DFT results

KNaTlBi (space group F-43m, cubic) by r2SCAN+rVV10 => volume 31 A^3/atom
Sr3Ti3O8 (space group Pmma) by r2SCAN meta-GGA => volume 13 A^3/atom
MoGa₅ (space group I4/m, tetragonal) by r2SCAN meta-GGA => volume 18 A^3/atom
Ag₉Zn₂Si₂ (space group I-43m, cubic) by r2SCAN meta-GGA => volume 16 A^3/atom
NdOBr (space group P4/nmm, tetragonal) by r2SCAN+rVV10 => volume 20 A^3/atom; vs observed: volume 20.49 Å³/atom (diffraction)
MgSn₂Sb₃ (space group P-3m1, trigonal) by r2SCAN meta-GGA => volume 28 A^3/atom
B₂₅C₆N₂₅ (space group Pm, monoclinic) by rev-vdW-DF2 => volume 9 A^3/atom
LiNbO3-type ZnTiO₃ (space group R3c, rhombohedral) by r2SCANh => volume 10 A^3/atom
AlWO₄ (space group Immm, orthorhombic) by r2SCAN meta-GGA => volume 10 A^3/atom; vs observed: AlWO4 (C2/m): volume 9.78 Å³/atom (diffraction)
NdLuSc₂O₆ (space group P2₁/m, monoclinic) by r2SCAN meta-GGA => volume 12 A^3/atom
Sr₂EuMgSi₂O₈ (space group P2₁/c, monoclinic) by r2SCAN meta-GGA => volume 13 A^3/atom
C₂₉H₄ (space group P-1, triclinic) by r2SCAN+rVV10 => volume 8 A^3/atom